First-principles data

crystal	space group	method	remark	result	measured
Heusler CuRh2Sn	-	PW91	-	volume 15.1 A^3/atom	volume 14.51 Å³/atom (diffraction)
AlGa2N4Y	Cm	DFT (PBE)	without LO-TO splitting	highest optical phonon frequency at Γ 644 cm^-1	-